Task: estimate the r2SCAN result for CdPb<sub>4</sub>S<sub>3</sub>Se<sub>2</sub> [R3m, #160].
Answer: volume 26.4 Å^3/atom

Q: What does r2SCAN+D3(BJ) give for ordered Ga<sub>0.875</sub>Al<sub>0.125</sub>Te<sub>0.125</sub>Se<sub>0.875</sub> [P3m1, #156] (-0.5% uniaxial strain parallel to [1-100])?
A: The volume is 25.2 Å^3/atom.

Task: estimate the r2SCAN+SOC result for LuY<sub>7</sub>C<sub>3</sub>N [R3m, #160] (at a pressure of 1.5 GPa).
Answer: volume 21.7 Å^3/atom

Task: estimate the PBEsol result for ordered Cd<sub>0.25</sub>Hg<sub>0.75</sub>S<sub>0.25</sub>Te<sub>0.75</sub> [Pmm2, #25].
Answer: volume 31.9 Å^3/atom

Q: What does PBEsol give for La<sub>3</sub>MgO [Pm-3m, #221] (at a pressure of 0.5 GPa)?
A: The volume is 25.5 Å^3/atom.

Q: What does PBEsol give for Sc<sub>4</sub>SbS<sub>3</sub> [I4/mmm, #139]?
A: The volume is 19.1 Å^3/atom.

Task: estimate the rVV10 result for Au<sub>2</sub>ClF<sub>3</sub> [C2, #5] (C2 configuration, 50% heteroatomic pairs).
Answer: volume 17.8 Å^3/atom

Task: estimate the r2SCAN result for Ni<sub>3</sub>RuCu<sub>3</sub>Mo [Pmm2, #25].
Answer: volume 12.0 Å^3/atom

Q: What does PBEsol give for ordered Cs<sub>0.5</sub>Rb<sub>0.25</sub>K<sub>0.25</sub>CdP [C2/m, #12] ((010) biaxial strain, ε = +2%)?
A: The volume is 30.9 Å^3/atom.

Q: What does PET-OMAD-S (machine-learned potential) give for B1 indium mononitride?
A: The volume is 12.6 Å^3/atom.
In the lab, InN (P63mc) shows a volume of 15.39 Å³/atom (diffraction).

Q: What does HSE06 give for BiIn<sub>3</sub>Ag<sub>8</sub> [R3m, #160]?
A: The volume is 20.8 Å^3/atom.

Q: What does PBE give for Cd<sub>3</sub>FeY<sub>10</sub> [P6<sub>3</sub>/mmc, #194]?
A: The volume is 27.9 Å^3/atom.